With SevenNet-0 (machine-learned potential), we obtain for Ga2 Hf1 Mg1 O6 [R3] a bulk modulus B of 160 GPa.
Calculations on CuO [P42/mmc] (+1.5% biaxial strain in the (110) plane) with r2SCAN-L yield a DOS near E_F (about ±0.2 eV) of 0.566 states/eV per atom, a ⟨v_F⟩ of 2.907 10⁵ m/s, an energy relative to the unstrained structure of 1.966 meV atom⁻¹ and a mean in-plane stress σ_∥ (positive = tensile) of 1.938 GPa.
Calculations on Co1 Ga4 Ir1 Sc2 [Amm2] (ε_biax = +2% in the (001) plane) with SCAN+rVV10 (remark: doubtful: the average over energy may be far from the value at the Fermi level itself, and can even change the other way) yield a DOS near E_F (about ±0.2 eV) of 0.601 states/eV per atom.
With rev-vdW-DF2, we obtain for Hf3 S5 Sn1 Te3 [P3m1] a density ρ of 6.538 g/cm^3, a mean nearest-neighbour distance of 2.650 Å, an a-axis lattice constant of 3.747 Å, a c-axis lattice parameter of 25.01 Å and an average Sn-site bond length (3 nearest neighbors) of 2.620 Å.
Calculations on Ta9Ir [C2/m] (+2% uniaxial strain along [010], other dimensions held) with SevenNet-l3i5 (machine-learned potential) yield an energy relative to the unstrained structure of 5.479 meV atom⁻¹ and a uniaxial tensile stress (negative in compression) of 4.762 GPa.
Calculations on C6 Ti5 V1 [C2/m] (+1.5% (100) biaxial strain, out-of-plane dimension fixed) with MACE-MPA-0 (machine-learned potential) yield an energy relative to the unstrained structure of 9.273 meV atom⁻¹ and a mean in-plane stress σ_∥ (positive = tensile) of 9.623 GPa.
Calculations on 4Hb-TaS2 [P63/mmc] (+1.5% uniaxial strain along [1-100]) with r2SCAN+D3(BJ) yield a DOS near E_F (about ±0.4 eV) of 0.512 states/eV per atom, an energy relative to the unstrained structure of 2.447 meV atom⁻¹ and a uniaxial tensile stress (negative in compression) of 2.677 GPa.
With r2SCAN, we obtain for Cu7 Pd3 [C2/m] ([001] axis strained uniaxially by -1.2%) an atomic volume of 13 Å³ per atom.
With r2SCAN, we obtain for Al4 Ni1 [I4/m] (ε_biax = -2.4% in the (001) plane) an atomic volume of 14 Å³ per atom.
Calculations on Al1 Co3 Cu2 [Amm2] with PBEsol+DMFT yield a highest long-lived on-site d-electron moment in the paramagnetic (PM) phase of 0.789 μ_B, a largest instantaneous d-shell moment m_inst of 1.559 μ_B and a m*/m_band of 2.319.
With r2SCAN+rVV10, we obtain for MgB2GeO6 [R-3] (at 8 GPa) an E_onset (α = 10 μm⁻¹) of 6.950 eV, a reflectivity R(λ = 589 nm) of 7.771 %, a refractive index at a wavelength of 589 nm of 1.773, an absorption index k at 589 nm of 0.000, a refractive index at a wavelength of 193 nm of 2.045 and an absorption index k at 193 nm of 0.072.
Calculations on Sr6MoW3O18 [R3] with mBJ yield a calculated lowest direct bandgap of 3.947 eV.
Calculations on TlSe-type TlInTe2 (ε_biax = -2% in the (100) plane) with PET-OMat-S (machine-learned potential) yield an atomic volume of 34 Å³ per atom. When unstrained TlInTe2 (I4/mcm) is measured, the volume is 32.38 Å³/atom (diffraction).
Calculations on Ba1 Sb1 [P-6m2] with r2SCAN yield an atomic volume of 44 Å³ per atom.
Calculations on Cd2 Pb2 S5 Sn1 [I4mm] (ε_biax = -0.5% in the (110) plane) with PBEsol (remark: doubtful: the gap is so narrow that the bands may be crossed or inverted) yield a calculated lowest direct bandgap of 0.523 eV.
With HSE06+BSE, we obtain for Cl1 Cr1 S1 [P3m1] (pressure: 2 GPa) a binding energy E_bind of the lowest momentum-direct exciton of 0.959 eV and an excitation energy of the lowest-lying bright excitonic state of 2.685 eV.
Calculations on C2 Ge1 Si4 [R3m] with rev-vdW-DF2 yield a DOS near E_F (about ±0.4 eV) of 0.171 states/eV per atom.
Calculations on ordered Sr0.5Ca0.5Bi2O4 [Cm] with rev-vdW-DF2 (remark: doubtful) yield a directionally averaged hole effective mass (harmonic mean) of 2.209 mₑ.
Calculations on Ca1 Mo1 Se4 [I4_1/a] with HSE06 yield a density ρ of 4.464 g/cm^3, a mean nearest-neighbour distance of 2.432 Å, an a-axis lattice constant of 6.419 Å, a c-axis lattice parameter of 16.32 Å and an average distance from the Se site to its first coordination shell of 2.307 Å.
With r2SCAN, we obtain for rhombohedral BiAlO3 [R3c] (ε_biax = -1% in the (10-10) plane) (remark: doubtful) a directionally averaged hole effective mass (harmonic mean) of 1.587 mₑ.
Calculations on B6 Y1 [Pm-3m] ([111] axis strained uniaxially by +3%) with PBEsol yield a DOS near E_F (about ±0.2 eV) of 0.118 states/eV per atom, an energy relative to the unstrained structure of 2.215 meV atom⁻¹ and a uniaxial tensile stress (negative in compression) of 2.300 GPa.
Calculations on La1 O3 Y1 [Imma] (ε_biax = +2% in the (100) plane) with HSE06 yield a conduction-band effective mass of 0.62 mₑ.
With PBEsol+DMFT, we obtain for Fe1 Ir2 Zn1 [P4/mmm] (+3% (001) biaxial strain, out-of-plane dimension fixed) a highest long-lived on-site d-electron moment in the paramagnetic (PM) phase of 1.848 μ_B, a largest instantaneous d-shell moment m_inst of 2.406 μ_B and a m*/m_band of 3.145.
Calculations on Ag1 As1 Sc2 Se2 [I-4m2] with PBEsol yield a Debye temperature from elastic wave velocities of 136.8 K.
Calculations on C12H12Br4CuN2 [P-1] (ε_biax = -0.8% in the (100) plane) with rVV10 yield an atomic volume of 12 Å³ per atom. Experimentally, unstrained C12H12Br4CuN2 (P-1) has a volume of 12.62 Å³/atom (120 K, diffraction).
With r2SCAN, we obtain for Ti2V2Cu3 [P3m1] a density ρ of 6.871 g/cm^3, a mean nearest-neighbour distance of 2.418 Å, an a-axis lattice constant of 4.788 Å, a c-axis lattice parameter of 4.727 Å and an average distance from the V site to its first coordination shell of 2.803 Å.
Calculations on Co7 Ti3 [C2/m] (pressure: 5 GPa) with vdW-DF-cx yield a DOS near E_F (about ±0.2 eV) of 1.097 states/eV per atom.
Calculations on Al1 Au1 Pt1 Sc1 [F-43m] with r2SCAN yield a DOS near E_F (about ±0.2 eV) of 0.434 states/eV per atom and a ⟨v_F⟩ of 7.674 10⁵ m/s.
Calculations on La2 Mg1 Mn1 O6 [R-3] with r2SCAN+rVV10 yield a magnetization M of 0.3 μ_B/atom.
With r2SCAN, we obtain for scheelite-type ScVO4 ([110] axis strained uniaxially by -2.4%) an atomic volume of 10 Å³ per atom. As measured, unstrained ScVO4 (I41/amd) has a volume of 11.79 Å³/atom (296 K, diffraction).
Calculations on Bi5 S5 Sn1 [C2/m] with PET-OMat-S (machine-learned potential) yield a formation energy of -0.1 eV atom⁻¹.
With r2SCAN, we obtain for Ga2 In1 Se4 [P-42m] (ε_biax = +1.2% in the (100) plane) a DOS near E_F (about ±0.2 eV) of 0.321 states/eV per atom.